Within r²SCAN+rVV10, AuSbTe (space group P212121, #19) is found to have a r2SCAN phonon thermal conductivity in the a direction at 300 K from Boltzmann transport theory of 1.88 W m⁻¹ K⁻¹, a lattice thermal cond. κ_latt ∥ b (T = 300 K, r2SCAN, Boltzmann eq.) of 2.35 W m⁻¹ K⁻¹, a κph ∥ c (300 K, BTE, r2SCAN) of 0.36 W m⁻¹ K⁻¹, a κ-weighted median phonon MFP (r2SCAN, BTE, 300 K) of 20.0 nm, a κL (avg., isotopically pure, 300 K, r2SCAN-BTE) of 1.54 W m⁻¹ K⁻¹ and a four-phonon (4ph) share of scattering among the phonons responsible for heat transport at 300 K from the Peierls–Boltzmann equation in r2SCAN of 23.8 %.
lithium metaborate (LiBO2) (space group Pca21, #29) was studied in r2SCAN meta-GGA, where its r2SCAN phonon thermal conductivity in the a direction at 300 K from Boltzmann transport theory equals 24.86 W m⁻¹ K⁻¹, its lattice thermal cond. κ_latt ∥ b (T = 300 K, r2SCAN, Boltzmann eq.) equals 26.18 W m⁻¹ K⁻¹, its κph ∥ c (300 K, BTE, r2SCAN) equals 27.63 W m⁻¹ K⁻¹, its κ-weighted median phonon MFP (r2SCAN, BTE, 300 K) equals 90.2 nm, its κL (avg., isotopically pure, 300 K, r2SCAN-BTE) equals 27.02 W m⁻¹ K⁻¹ and its four-phonon (4ph) share of scattering among the phonons responsible for heat transport at 300 K from the Peierls–Boltzmann equation in r2SCAN equals 3.0 %.
CuAu2TaTe4 (space group P31, #144) was studied in r2SCAN meta-GGA, where its r2SCAN phonon thermal conductivity in the a direction at 300 K from Boltzmann transport theory equals 1.56 W m⁻¹ K⁻¹, its lattice thermal cond. κ_latt ∥ b (T = 300 K, r2SCAN, Boltzmann eq.) equals 1.56 W m⁻¹ K⁻¹, its κph ∥ c (300 K, BTE, r2SCAN) equals 1.57 W m⁻¹ K⁻¹, its κ-weighted median phonon MFP (r2SCAN, BTE, 300 K) equals 122.8 nm, its κL (avg., isotopically pure, 300 K, r2SCAN-BTE) equals 1.56 W m⁻¹ K⁻¹ and its four-phonon (4ph) share of scattering among the phonons responsible for heat transport at 300 K from the Peierls–Boltzmann equation in r2SCAN equals 11.7 %.
Cu2ZnSnSe2S2 (space group Fmm2) was studied in r2SCAN meta-GGA, where its r2SCAN phonon thermal conductivity in the a direction at 300 K from Boltzmann transport theory equals 7.32 W m⁻¹ K⁻¹, its lattice thermal cond. κ_latt ∥ b (T = 300 K, r2SCAN, Boltzmann eq.) equals 8.14 W m⁻¹ K⁻¹, its κph ∥ c (300 K, BTE, r2SCAN) equals 6.14 W m⁻¹ K⁻¹, its κ-weighted median phonon MFP (r2SCAN, BTE, 300 K) equals 198.8 nm, its κL (avg., isotopically pure, 300 K, r2SCAN-BTE) equals 7.29 W m⁻¹ K⁻¹ and its four-phonon (4ph) share of scattering among the phonons responsible for heat transport at 300 K from the Peierls–Boltzmann equation in r2SCAN equals 17.0 %.
Within r2SCAN meta-GGA, Zn5SeS4 (space group I-4m2) is found to have a r2SCAN phonon thermal conductivity in the a direction at 300 K from Boltzmann transport theory of 19.69 W m⁻¹ K⁻¹, a lattice thermal cond. κ_latt ∥ b (T = 300 K, r2SCAN, Boltzmann eq.) of 19.69 W m⁻¹ K⁻¹, a κph ∥ c (300 K, BTE, r2SCAN) of 14.83 W m⁻¹ K⁻¹, a κ-weighted median phonon MFP (r2SCAN, BTE, 300 K) of 240.1 nm, a κL (avg., isotopically pure, 300 K, r2SCAN-BTE) of 18.98 W m⁻¹ K⁻¹ and a four-phonon (4ph) share of scattering among the phonons responsible for heat transport at 300 K from the Peierls–Boltzmann equation in r2SCAN of 14.9 %.
Within r2SCAN meta-GGA, samarium scandium oxide (SmScO3) (space group Pnma, #62) is found to have a r2SCAN phonon thermal conductivity in the a direction at 300 K from Boltzmann transport theory of 4.52 W m⁻¹ K⁻¹, a lattice thermal cond. κ_latt ∥ b (T = 300 K, r2SCAN, Boltzmann eq.) of 4.21 W m⁻¹ K⁻¹, a κph ∥ c (300 K, BTE, r2SCAN) of 5.00 W m⁻¹ K⁻¹, a κ-weighted median phonon MFP (r2SCAN, BTE, 300 K) of 65.2 nm, a κL (avg., isotopically pure, 300 K, r2SCAN-BTE) of 4.64 W m⁻¹ K⁻¹ and a four-phonon (4ph) share of scattering among the phonons responsible for heat transport at 300 K from the Peierls–Boltzmann equation in r2SCAN of 11.0 %.
Within r2SCAN meta-GGA, Al2(CN2)3 (space group R-3c, #167) is found to have a r2SCAN phonon thermal conductivity in the a direction at 300 K from Boltzmann transport theory of 12.83 W m⁻¹ K⁻¹, a lattice thermal cond. κ_latt ∥ b (T = 300 K, r2SCAN, Boltzmann eq.) of 12.83 W m⁻¹ K⁻¹, a κph ∥ c (300 K, BTE, r2SCAN) of 19.02 W m⁻¹ K⁻¹, a κ-weighted median phonon MFP (r2SCAN, BTE, 300 K) of 30.7 nm, a κL (avg., isotopically pure, 300 K, r2SCAN-BTE) of 14.90 W m⁻¹ K⁻¹ and a four-phonon (4ph) share of scattering among the phonons responsible for heat transport at 300 K from the Peierls–Boltzmann equation in r2SCAN of 14.2 %.
Within r2SCAN meta-GGA, Zn2InPN4 (space group Pmn21, #31) is found to have a r2SCAN phonon thermal conductivity in the a direction at 300 K from Boltzmann transport theory of 31.44 W m⁻¹ K⁻¹, a lattice thermal cond. κ_latt ∥ b (T = 300 K, r2SCAN, Boltzmann eq.) of 23.62 W m⁻¹ K⁻¹, a κph ∥ c (300 K, BTE, r2SCAN) of 31.38 W m⁻¹ K⁻¹, a κ-weighted median phonon MFP (r2SCAN, BTE, 300 K) of 367.5 nm, a κL (avg., isotopically pure, 300 K, r2SCAN-BTE) of 29.58 W m⁻¹ K⁻¹ and a four-phonon (4ph) share of scattering among the phonons responsible for heat transport at 300 K from the Peierls–Boltzmann equation in r2SCAN of 3.7 %.
GaSe (space group P-6m2) was studied in r²SCAN+rVV10, where its r2SCAN phonon thermal conductivity in the a direction at 300 K from Boltzmann transport theory equals 25.70 W m⁻¹ K⁻¹, its lattice thermal cond. κ_latt ∥ b (T = 300 K, r2SCAN, Boltzmann eq.) equals 25.70 W m⁻¹ K⁻¹, its κph ∥ c (300 K, BTE, r2SCAN) equals 1.69 W m⁻¹ K⁻¹, its κ-weighted median phonon MFP (r2SCAN, BTE, 300 K) equals 132.6 nm, its κL (avg., isotopically pure, 300 K, r2SCAN-BTE) equals 18.63 W m⁻¹ K⁻¹ and its four-phonon (4ph) share of scattering among the phonons responsible for heat transport at 300 K from the Peierls–Boltzmann equation in r2SCAN equals 10.1 %. In the lab, GaSe (P-6m2) shows a thermal conductivity of 16.2 W/(m K) (single crystal, in the basal plane, 300 K, read from curves of Guseinov & Rasulov 1966) and a thermal conductivity of 2 W/(m K) (single crystal, along c, 300 K, read from curves of Guseinov & Rasulov 1966).
Within r2SCAN meta-GGA, ordered Ga0.125Al0.875N (space group Cm, #8) is found to have a r2SCAN phonon thermal conductivity in the a direction at 300 K from Boltzmann transport theory of 124.96 W m⁻¹ K⁻¹, a lattice thermal cond. κ_latt ∥ b (T = 300 K, r2SCAN, Boltzmann eq.) of 147.12 W m⁻¹ K⁻¹, a κph ∥ c (300 K, BTE, r2SCAN) of 137.59 W m⁻¹ K⁻¹, a κ-weighted median phonon MFP (r2SCAN, BTE, 300 K) of 655.3 nm, a κL (avg., isotopically pure, 300 K, r2SCAN-BTE) of 142.90 W m⁻¹ K⁻¹ and a four-phonon (4ph) share of scattering among the phonons responsible for heat transport at 300 K from the Peierls–Boltzmann equation in r2SCAN of 2.0 %.
Within r²SCAN+rVV10, NiGeS (space group Pmn21, #31) (remark: without scattering by electrons; metallic, and in good metals electrons carry most of the heat; the lattice part leaves out scattering by electrons, so may be too high) is found to have a r2SCAN phonon thermal conductivity in the a direction at 300 K from Boltzmann transport theory of 22.20 W m⁻¹ K⁻¹, a lattice thermal cond. κ_latt ∥ b (T = 300 K, r2SCAN, Boltzmann eq.) of 21.43 W m⁻¹ K⁻¹, a κph ∥ c (300 K, BTE, r2SCAN) of 23.94 W m⁻¹ K⁻¹, a κL (avg., isotopically pure, 300 K, r2SCAN-BTE) of 24.37 W m⁻¹ K⁻¹ and a largest principal value of the r2SCAN BTE lattice thermal conductivity tensor at 300 K of 23.94 W m⁻¹ K⁻¹.
Within r²SCAN+rVV10, MgPo (space group F-43m) is found to have a r2SCAN phonon thermal conductivity in the a direction at 300 K from Boltzmann transport theory of 8.27 W m⁻¹ K⁻¹, a lattice thermal cond. κ_latt ∥ b (T = 300 K, r2SCAN, Boltzmann eq.) of 8.27 W m⁻¹ K⁻¹, a κph ∥ c (300 K, BTE, r2SCAN) of 8.27 W m⁻¹ K⁻¹, a κ-weighted median phonon MFP (r2SCAN, BTE, 300 K) of 333.3 nm, a κL (avg., isotopically pure, 300 K, r2SCAN-BTE) of 8.28 W m⁻¹ K⁻¹ and a four-phonon (4ph) share of scattering among the phonons responsible for heat transport at 300 K from the Peierls–Boltzmann equation in r2SCAN of 25.0 %.
Within r2SCAN meta-GGA, La3AgIn2Se8 (space group Cmc21) is found to have a r2SCAN phonon thermal conductivity in the a direction at 300 K from Boltzmann transport theory of 0.93 W m⁻¹ K⁻¹, a lattice thermal cond. κ_latt ∥ b (T = 300 K, r2SCAN, Boltzmann eq.) of 0.55 W m⁻¹ K⁻¹, a κph ∥ c (300 K, BTE, r2SCAN) of 0.54 W m⁻¹ K⁻¹, a κ-weighted median phonon MFP (r2SCAN, BTE, 300 K) of 10.0 nm, a κL (avg., isotopically pure, 300 K, r2SCAN-BTE) of 0.67 W m⁻¹ K⁻¹ and a four-phonon (4ph) share of scattering among the phonons responsible for heat transport at 300 K from the Peierls–Boltzmann equation in r2SCAN of 14.3 %.
Within r2SCAN meta-GGA, Al4Si3O12 (space group Pmma) is found to have a r2SCAN phonon thermal conductivity in the a direction at 300 K from Boltzmann transport theory of 30.20 W m⁻¹ K⁻¹, a lattice thermal cond. κ_latt ∥ b (T = 300 K, r2SCAN, Boltzmann eq.) of 16.39 W m⁻¹ K⁻¹, a κph ∥ c (300 K, BTE, r2SCAN) of 15.81 W m⁻¹ K⁻¹, a κ-weighted median phonon MFP (r2SCAN, BTE, 300 K) of 65.9 nm, a κL (avg., isotopically pure, 300 K, r2SCAN-BTE) of 21.01 W m⁻¹ K⁻¹ and a four-phonon (4ph) share of scattering among the phonons responsible for heat transport at 300 K from the Peierls–Boltzmann equation in r2SCAN of 4.3 %.
Within r2SCAN meta-GGA, SrLa2C6 (space group P21, #4) is found to have a r2SCAN phonon thermal conductivity in the a direction at 300 K from Boltzmann transport theory of 3.32 W m⁻¹ K⁻¹, a lattice thermal cond. κ_latt ∥ b (T = 300 K, r2SCAN, Boltzmann eq.) of 2.77 W m⁻¹ K⁻¹, a κph ∥ c (300 K, BTE, r2SCAN) of 3.00 W m⁻¹ K⁻¹, a κ-weighted median phonon MFP (r2SCAN, BTE, 300 K) of 30.8 nm, a κL (avg., isotopically pure, 300 K, r2SCAN-BTE) of 3.02 W m⁻¹ K⁻¹ and a four-phonon (4ph) share of scattering among the phonons responsible for heat transport at 300 K from the Peierls–Boltzmann equation in r2SCAN of 9.2 %.
IrPTe (space group Pbca, #61) was studied in r2SCAN meta-GGA, where its r2SCAN phonon thermal conductivity in the a direction at 300 K from Boltzmann transport theory equals 27.49 W m⁻¹ K⁻¹, its lattice thermal cond. κ_latt ∥ b (T = 300 K, r2SCAN, Boltzmann eq.) equals 29.72 W m⁻¹ K⁻¹, its κph ∥ c (300 K, BTE, r2SCAN) equals 17.05 W m⁻¹ K⁻¹, its κ-weighted median phonon MFP (r2SCAN, BTE, 300 K) equals 119.5 nm, its κL (avg., isotopically pure, 300 K, r2SCAN-BTE) equals 26.63 W m⁻¹ K⁻¹ and its proportion of the scattering of heat-conducting phonons due to four-phonon processes at 300 K with the r²SCAN meta-GGA equals 5 %.
CoBO3 (space group Ama2, #40) was studied in r2SCAN meta-GGA (remark: without scattering by spins), where its r2SCAN phonon thermal conductivity in the a direction at 300 K from Boltzmann transport theory equals 46.89 W m⁻¹ K⁻¹, its lattice thermal cond. κ_latt ∥ b (T = 300 K, r2SCAN, Boltzmann eq.) equals 22.35 W m⁻¹ K⁻¹, its κph ∥ c (300 K, BTE, r2SCAN) equals 16.78 W m⁻¹ K⁻¹, its κL (avg., isotopically pure, 300 K, r2SCAN-BTE) equals 28.82 W m⁻¹ K⁻¹ and its largest principal value of the r2SCAN BTE lattice thermal conductivity tensor at 300 K equals 46.89 W m⁻¹ K⁻¹.
Cs2CdGeTe4 (space group I-42m) was studied in r²SCAN+rVV10, where its r2SCAN phonon thermal conductivity in the a direction at 300 K from Boltzmann transport theory equals 0.66 W m⁻¹ K⁻¹, its lattice thermal cond. κ_latt ∥ b (T = 300 K, r2SCAN, Boltzmann eq.) equals 0.66 W m⁻¹ K⁻¹, its κph ∥ c (300 K, BTE, r2SCAN) equals 1.34 W m⁻¹ K⁻¹, its κ-weighted median phonon MFP (r2SCAN, BTE, 300 K) equals 12.5 nm, its κL (avg., isotopically pure, 300 K, r2SCAN-BTE) equals 0.90 W m⁻¹ K⁻¹ and its four-phonon (4ph) share of scattering among the phonons responsible for heat transport at 300 K from the Peierls–Boltzmann equation in r2SCAN equals 10.2 %.
Sr2Mg2Sb3 (space group C2/m) was studied in r²SCAN+rVV10, where its r2SCAN phonon thermal conductivity in the a direction at 300 K from Boltzmann transport theory equals 1.85 W m⁻¹ K⁻¹, its lattice thermal cond. κ_latt ∥ b (T = 300 K, r2SCAN, Boltzmann eq.) equals 2.64 W m⁻¹ K⁻¹, its κph ∥ c (300 K, BTE, r2SCAN) equals 2.15 W m⁻¹ K⁻¹, its κ-weighted median phonon MFP (r2SCAN, BTE, 300 K) equals 23.3 nm, its κL (avg., isotopically pure, 300 K, r2SCAN-BTE) equals 2.20 W m⁻¹ K⁻¹ and its four-phonon (4ph) share of scattering among the phonons responsible for heat transport at 300 K from the Peierls–Boltzmann equation in r2SCAN equals 10.0 %.
Within r²SCAN+rVV10, InGaSeS2 (space group Cmc21, #36) is found to have a r2SCAN phonon thermal conductivity in the a direction at 300 K from Boltzmann transport theory of 6.65 W m⁻¹ K⁻¹, a lattice thermal cond. κ_latt ∥ b (T = 300 K, r2SCAN, Boltzmann eq.) of 1.11 W m⁻¹ K⁻¹, a κph ∥ c (300 K, BTE, r2SCAN) of 5.91 W m⁻¹ K⁻¹, a κ-weighted median phonon MFP (r2SCAN, BTE, 300 K) of 76.4 nm, a κL (avg., isotopically pure, 300 K, r2SCAN-BTE) of 4.59 W m⁻¹ K⁻¹ and a four-phonon (4ph) share of scattering among the phonons responsible for heat transport at 300 K from the Peierls–Boltzmann equation in r2SCAN of 6.0 %.
Within r²SCAN+rVV10, BaPdP (space group P21/c, #14) is found to have a r2SCAN phonon thermal conductivity in the a direction at 300 K from Boltzmann transport theory of 2.39 W m⁻¹ K⁻¹, a lattice thermal cond. κ_latt ∥ b (T = 300 K, r2SCAN, Boltzmann eq.) of 2.77 W m⁻¹ K⁻¹, a κph ∥ c (300 K, BTE, r2SCAN) of 3.25 W m⁻¹ K⁻¹, a κ-weighted median phonon MFP (r2SCAN, BTE, 300 K) of 23.8 nm, a κL (avg., isotopically pure, 300 K, r2SCAN-BTE) of 2.66 W m⁻¹ K⁻¹ and a four-phonon (4ph) share of scattering among the phonons responsible for heat transport at 300 K from the Peierls–Boltzmann equation in r2SCAN of 4.1 %.
AgCu2Sc3Se6 (space group P2/m, #10) was studied in r2SCAN meta-GGA, where its r2SCAN phonon thermal conductivity in the a direction at 300 K from Boltzmann transport theory equals 0.91 W m⁻¹ K⁻¹, its lattice thermal cond. κ_latt ∥ b (T = 300 K, r2SCAN, Boltzmann eq.) equals 1.11 W m⁻¹ K⁻¹, its κph ∥ c (300 K, BTE, r2SCAN) equals 0.47 W m⁻¹ K⁻¹, its κ-weighted median phonon MFP (r2SCAN, BTE, 300 K) equals 4.0 nm, its κL (avg., isotopically pure, 300 K, r2SCAN-BTE) equals 0.84 W m⁻¹ K⁻¹ and its four-phonon (4ph) share of scattering among the phonons responsible for heat transport at 300 K from the Peierls–Boltzmann equation in r2SCAN equals 20.0 %.
Within r2SCAN meta-GGA, BeAl2SiO6 (space group Pnma, #62) is found to have a r2SCAN phonon thermal conductivity in the a direction at 300 K from Boltzmann transport theory of 20.92 W m⁻¹ K⁻¹, a lattice thermal cond. κ_latt ∥ b (T = 300 K, r2SCAN, Boltzmann eq.) of 16.08 W m⁻¹ K⁻¹, a κph ∥ c (300 K, BTE, r2SCAN) of 15.65 W m⁻¹ K⁻¹, a κ-weighted median phonon MFP (r2SCAN, BTE, 300 K) of 37.7 nm, a κL (avg., isotopically pure, 300 K, r2SCAN-BTE) of 17.71 W m⁻¹ K⁻¹ and a four-phonon (4ph) share of scattering among the phonons responsible for heat transport at 300 K from the Peierls–Boltzmann equation in r2SCAN of 3.2 %.
Within r²SCAN+rVV10, ordered Mg0.5Hg0.5SnAs2 (space group I-4, #82) is found to have a r2SCAN phonon thermal conductivity in the a direction at 300 K from Boltzmann transport theory of 2.57 W m⁻¹ K⁻¹, a lattice thermal cond. κ_latt ∥ b (T = 300 K, r2SCAN, Boltzmann eq.) of 2.57 W m⁻¹ K⁻¹, a κph ∥ c (300 K, BTE, r2SCAN) of 2.09 W m⁻¹ K⁻¹, a κ-weighted median phonon MFP (r2SCAN, BTE, 300 K) of 73.2 nm, a κL (avg., isotopically pure, 300 K, r2SCAN-BTE) of 2.43 W m⁻¹ K⁻¹ and a four-phonon (4ph) share of scattering among the phonons responsible for heat transport at 300 K from the Peierls–Boltzmann equation in r2SCAN of 25.1 %.
MgB2C2 (space group Pbcn, #60) was studied in r2SCAN meta-GGA, where its r2SCAN phonon thermal conductivity in the a direction at 300 K from Boltzmann transport theory equals 9.55 W m⁻¹ K⁻¹, its lattice thermal cond. κ_latt ∥ b (T = 300 K, r2SCAN, Boltzmann eq.) equals 44.51 W m⁻¹ K⁻¹, its κph ∥ c (300 K, BTE, r2SCAN) equals 49.18 W m⁻¹ K⁻¹, its κ-weighted median phonon MFP (r2SCAN, BTE, 300 K) equals 18.2 nm, its κL (avg., isotopically pure, 300 K, r2SCAN-BTE) equals 39.80 W m⁻¹ K⁻¹ and its four-phonon (4ph) share of scattering among the phonons responsible for heat transport at 300 K from the Peierls–Boltzmann equation in r2SCAN equals 4.8 %.
Ba4In2Te2Se5 (space group P4/mbm, #127) was studied in r²SCAN+rVV10, where its r2SCAN phonon thermal conductivity in the a direction at 300 K from Boltzmann transport theory equals 1.02 W m⁻¹ K⁻¹, its lattice thermal cond. κ_latt ∥ b (T = 300 K, r2SCAN, Boltzmann eq.) equals 1.02 W m⁻¹ K⁻¹, its κph ∥ c (300 K, BTE, r2SCAN) equals 1.00 W m⁻¹ K⁻¹, its κ-weighted median phonon MFP (r2SCAN, BTE, 300 K) equals 19.6 nm, its κL (avg., isotopically pure, 300 K, r2SCAN-BTE) equals 1.02 W m⁻¹ K⁻¹ and its four-phonon (4ph) share of scattering among the phonons responsible for heat transport at 300 K from the Peierls–Boltzmann equation in r2SCAN equals 9.0 %.
Be3SiAs2Te2 (space group Pmma, #51) was studied in r²SCAN+rVV10, where its r2SCAN phonon thermal conductivity in the a direction at 300 K from Boltzmann transport theory equals 63.71 W m⁻¹ K⁻¹, its lattice thermal cond. κ_latt ∥ b (T = 300 K, r2SCAN, Boltzmann eq.) equals 70.27 W m⁻¹ K⁻¹, its κph ∥ c (300 K, BTE, r2SCAN) equals 24.59 W m⁻¹ K⁻¹, its κ-weighted median phonon MFP (r2SCAN, BTE, 300 K) equals 146.5 nm, its κL (avg., isotopically pure, 300 K, r2SCAN-BTE) equals 65.91 W m⁻¹ K⁻¹ and its four-phonon (4ph) share of scattering among the phonons responsible for heat transport at 300 K from the Peierls–Boltzmann equation in r2SCAN equals 8.3 %.
Within r²SCAN+rVV10, zirconium(IV) molybdate (ZrMo2O8) (space group C2/m, #12) is found to have a r2SCAN phonon thermal conductivity in the a direction at 300 K from Boltzmann transport theory of 2.08 W m⁻¹ K⁻¹, a lattice thermal cond. κ_latt ∥ b (T = 300 K, r2SCAN, Boltzmann eq.) of 2.76 W m⁻¹ K⁻¹, a κph ∥ c (300 K, BTE, r2SCAN) of 1.52 W m⁻¹ K⁻¹, a κ-weighted median phonon MFP (r2SCAN, BTE, 300 K) of 7.8 nm, a κL (avg., isotopically pure, 300 K, r2SCAN-BTE) of 2.13 W m⁻¹ K⁻¹ and a four-phonon (4ph) share of scattering among the phonons responsible for heat transport at 300 K from the Peierls–Boltzmann equation in r2SCAN of 24.0 %.
ScSbSe3 (space group R3m, #160) was studied in r²SCAN+rVV10, where its r2SCAN phonon thermal conductivity in the a direction at 300 K from Boltzmann transport theory equals 3.93 W m⁻¹ K⁻¹, its lattice thermal cond. κ_latt ∥ b (T = 300 K, r2SCAN, Boltzmann eq.) equals 3.93 W m⁻¹ K⁻¹, its κph ∥ c (300 K, BTE, r2SCAN) equals 1.35 W m⁻¹ K⁻¹, its κ-weighted median phonon MFP (r2SCAN, BTE, 300 K) equals 40.7 nm, its κL (avg., isotopically pure, 300 K, r2SCAN-BTE) equals 3.09 W m⁻¹ K⁻¹ and its four-phonon (4ph) share of scattering among the phonons responsible for heat transport at 300 K from the Peierls–Boltzmann equation in r2SCAN equals 5.9 %.
Within r²SCAN+rVV10, MgCdTeSe (space group R3m) is found to have a r2SCAN phonon thermal conductivity in the a direction at 300 K from Boltzmann transport theory of 7.02 W m⁻¹ K⁻¹, a lattice thermal cond. κ_latt ∥ b (T = 300 K, r2SCAN, Boltzmann eq.) of 7.02 W m⁻¹ K⁻¹, a κph ∥ c (300 K, BTE, r2SCAN) of 5.61 W m⁻¹ K⁻¹, a κ-weighted median phonon MFP (r2SCAN, BTE, 300 K) of 48.5 nm, a κL (avg., isotopically pure, 300 K, r2SCAN-BTE) of 6.74 W m⁻¹ K⁻¹ and a r2SCAN+rVV10 four-phonon scattering fraction for heat-carrying modes at 300 K of 24 %.
Within r2SCAN meta-GGA, MgAl2SiN4 (space group I-42m) is found to have a r2SCAN phonon thermal conductivity in the a direction at 300 K from Boltzmann transport theory of 125.55 W m⁻¹ K⁻¹, a lattice thermal cond. κ_latt ∥ b (T = 300 K, r2SCAN, Boltzmann eq.) of 125.55 W m⁻¹ K⁻¹, a κph ∥ c (300 K, BTE, r2SCAN) of 118.72 W m⁻¹ K⁻¹, a κ-weighted median phonon MFP (r2SCAN, BTE, 300 K) of 169.0 nm, a κL (avg., isotopically pure, 300 K, r2SCAN-BTE) of 131.37 W m⁻¹ K⁻¹ and a four-phonon (4ph) share of scattering among the phonons responsible for heat transport at 300 K from the Peierls–Boltzmann equation in r2SCAN of 1.8 %.
FeAlN2 (space group P-4m2, #115) was studied in r2SCAN meta-GGA (remark: without scattering by spins), where its r2SCAN phonon thermal conductivity in the a direction at 300 K from Boltzmann transport theory equals 86.36 W m⁻¹ K⁻¹, its lattice thermal cond. κ_latt ∥ b (T = 300 K, r2SCAN, Boltzmann eq.) equals 86.36 W m⁻¹ K⁻¹, its κph ∥ c (300 K, BTE, r2SCAN) equals 51.33 W m⁻¹ K⁻¹, its κL (avg., isotopically pure, 300 K, r2SCAN-BTE) equals 76.01 W m⁻¹ K⁻¹ and its largest principal value of the r2SCAN BTE lattice thermal conductivity tensor at 300 K equals 86.36 W m⁻¹ K⁻¹.